compound; space group; system; theory; volume [Å³ per atom]; experiment
tetragonal intermetallic ScPt2Ga; I-4m2; -; r²SCAN+D3(BJ)-ATM+SOC; 15.8; -
trigonal TiSi2C3; P3m1; -; SCAN; 11.2; -
tetragonal tantalum zinc gallium germanide (TaZnGaGe); I-4m2; -; r2SCAN; 15.5; -
tetragonal intermetallic Ba2SrAu; P4/mmm; -; AM05; 43.1; -
trigonal ordered Si0.5Ge0.25Sn0.25; P3m1; -; r2SCAN; 24.1; -
YPdAs; P-6m2; -; r2SCAN; 20.2; -
orthorhombic In2Sc4AsTe; Cmmm; -; SG4; 23.4; -
rhombohedral lanthanum gold oxide (LaAuO2); R-3m; external pressure of 12 GPa; vdW-DF-C09; 17.5; -
tetragonal intermetallic BaAu2Ga2; I4/mmm; -; PBEsol; 22.4; -
CoNiAs; P-62m; -; r2SCAN; 11.9; -
monoclinic lead cadmium tin telluride (Pb2CdSnTe4); P2/m; -; r2SCAN; 32.4; -
post-perovskite MgGeO3; -; -; MACE-MPA-0+D3(BJ) (machine-learned potential); 9.2; MgGeO3 (C2/c): volume = 10.88 Å³/atom (293 K, diffraction)
tetragonal calcium tin arsenide (CaSnAs2); I-42d; -; PBEsol; 28.4; -
rhombohedral rubidium osmium fluoride (RbOsF6); R-3m; -; r2SCAN; 16.5; -
orthorhombic In2SbAsS6; Pmn2_1; -; PBEsol; 23.1; -
trigonal zirconium titanium niobium nitride (ZrTiNbN3); P312; -; optB86b-vdW; 11.1; -